DFT results

Crystal & Space group & System & observed & Theory & Remark & Result \\
\hline
ordered Ta₀.₅Nb₀.₅Tc(110) surface & Fm3̄m & 9.0 Å thick film & - & GGA-PBE & - & DOS within ~0.2 eV of E_F 0.818 states/eV per atom \\
aluminium chloride & - & neutral Al on the Cl site in a sheet, 32-atom supercell & - & r²SCAN & doubtful & EA 3.18 eV \\
zincblende zinc sulphide(110) surface & - & 9.5 Å thick film & ionisation energy 7.5 eV ((110) face, photoemission) & r²SCAN+rVV10 & - & ionization potential 6.29 eV \\
Cd₂ZnTe₃(100) surface & I4̄m2 & 4.6 Å thick film & - & GGA-PBE & - & ionization potential 5.35 eV \\
ordered Ge₀.₂₅Sn₀.₇₅O₂ & R3m & - & - & rigid-ion Morse (force field) & - & volume per atom 26.7 Å³/atom \\
ordered WS₀.₇₅SeTe₀.₂₅ & Cm & - & - & r²SCAN+D3(BJ) & - & average distance from W to its 6 nearest neighbors 2.508 Å \\
ordered Al₀.₅In₀.₅N(112̄0) surface & R3m & 8.2 Å thick film & - & GGA-PBEsol & - & EA 4.37 eV \\
monteponite (cadmium oxide) & - & - & formation enthalpy -61.7 kcal/mol, or -1.34 eV/atom (monteponite, 298 K) & r²SCAN & - & E_form -1.26 eV atom⁻¹ \\
HfZr2CN2 & Imm2 & - & - & PET-MAD-S 1.6 (machine-learned potential) & - & B_0 208 GPa \\
tungsten digermanide(001) surface & I4/mmm & 12.4 Å thick film & - & GGA-PBEsol & - & DOS within ~0.2 eV of E_F 0.747 states/eV per atom \\
wurtzite cadmium sulphide(101̄0) surface & - & 7.2 Å thick film & bulk CdS (P63mc): band gap 2.4 eV (295 K) & PBE0@PBE & - & theoretical minimum direct band gap 3.240 eV \\
ordered AlP₀.₅As₀.₅(100) surface & Pmn2₁ & 3.9 Å thick film & - & WC & - & EA 3.78 eV \\
MgPb & C2/m & - & - & DFT-LDA & - & theoretical E_g 0.00 eV \\
Na₃AgSb₄Se₇S & Cm & - & - & BLYP & doubtful: it includes the strain energy of another functional's geometry & mixing energy relative to Ag₄Sb₄Se₇S and Na₄Sb₄Se₇S in the R3m structure -2.563 meV atom⁻¹ \\
ordered Sc₀.₈Al₀.₂N(110) surface & C2/m & 8.8 Å thick film & - & GGA-PBEsol & - & ionization potential 3.28 eV \\
ordered CdS₀.₅Se₀.₅(110) surface & P4/mmm & 8.3 Å thick film & - & r²SCAN & - & ionization potential 5.28 eV \\
zincblende copper(I) chloride(110) surface & F4̄3m & 11.2 Å thick film & - & DFT-LDA & - & EA 4.12 eV \\
ordered Sc₀.₅In₀.₂₅Al₀.₂₅N & Pmm2 & neutral Al on the In site, 32-atom supercell & - & r²SCAN & - & mean radial displacement of the defect's first coordination shell (positive outward) -0.123 Å; maximum change in position of a host atom 0.144 Å \\
ordered PtGe₀.₅Si₀.₅(010) surface & Pmc2₁ & 6.0 Å thick film & - & GGA-PBEsol & - & γ_surf 1.94 J/m^2 \\
Hf₂Pd & - & (100)-oriented film, ca. 8 Å thick, outermost palladium exchanged for silver & - & GGA-PBE & - & workfunction 2.99 eV \\
Na₆MgO₄ & P6₃mc & O-site Cl (6-fold site), 1/16 substitution & - & r²SCAN & doubtful & net spin magnetic moment per cell 0.312 Bohr magnetons; highest spin moment of any atom 0.004 Bohr magnetons \\
gold & Im3̄m & - & - & PBE+D3(BJ) & - & mean Fermi velocity ⟨v_F⟩ 14.13 10⁵ m/s \\
ordered W₀.₅Mo₀.₅O₃ & Cmm2 & - & - & LAK & doubtful & hole conductivity effective mass (directional harmonic mean) 1.776 m₀ \\
Cs₃BrI₂(100) surface & Cmmm & 9.4 Å thick film & - & MACE-MPA-0+D3(BJ) (machine-learned potential) & - & γ_surf 0.24 J/m^2 \\